HfPtSi [No. 216] (uniaxial strain ∥ [001]: +1%) was studied in PET-MAD-S 1.6 (machine-learned potential), where its strain energy per atom equals 0.816 meV/atom and its uniaxial stress (+ tensile, − compressive) equals 1.414 GPa.

RbIr₂As₂ [No. 139] was studied in AM05, where its cell volume per atom equals 22.4 Å³/atom.

InGa₃Al₂P₆ [No. 8] was studied in GGA-PBEsol, where its cell volume per atom equals 21.1 Å³/atom.

Sc3Pd2Pt [P4/mmm] was studied in MACE-MPA-0 (machine-learned potential), where its formation energy from the elements equals -1.02 eV/atom.

Sr₃CaRh₆Zn₂ [No. 160] was studied in r²SCAN, where its formation energy from the elements equals -0.39 eV/atom.

Within PET-OMat-S (machine-learned potential), MgCdZnTe₃ [No. 3] is found to have a cell volume per atom of 29.7 Å³/atom.

CsBe₄P₃ [No. 123] was studied in DD-r2SCANH, where its calculated energy gap equals 1.74 eV.

NbAs2 [C2/m] (+3% biaxial strain in the (100) plane) was studied in r²SCAN, where its cell parameter a equals 9.364 angstrom, its lattice parameter b equals 3.521 angstrom, its c-axis length equals 8.074 angstrom, its mass density equals 7.061 g/cm3, its mean nearest-neighbour distance equals 2.627 angstrom and its d_min(As–first shell) equals 2.451 angstrom. Measurements on NbAs2 (C2/m) find a = 9.356, b = 3.382, c = 7.797 Å (powder XRD, on the paper's own axes). Measurements on unstrained NbAs2 (monoclinic, C2/m) find a density of 7.41 g/cm³.

Heusler MgNi2In [Fm-3m] was studied in LDA, where its mean density of states in a window of roughly ±0.2 eV centred on EF equals 0.549 states/eV per atom, its mean carrier speed at the Fermi energy equals 6.145 10⁵ m/s, its orientationally averaged unscreened plasma frequency equals 6.861 eV and its product of resistivity and electron mean free path, averaged over directions equals 7.313 10⁻¹⁶ Ω m².

Within r²SCAN, Cd4SSe3 [P-4m2] is found to have a formation energy from the elements of -0.77 eV/atom.

Ag₂SnTe₃ [No. 36] was studied in r2SCANh, where its calculated lowest direct bandgap equals 0.676 eV.

Within HSE, Li₄Zn₄As₃P [No. 8] is found to have a calculated energy gap of 1.48 eV.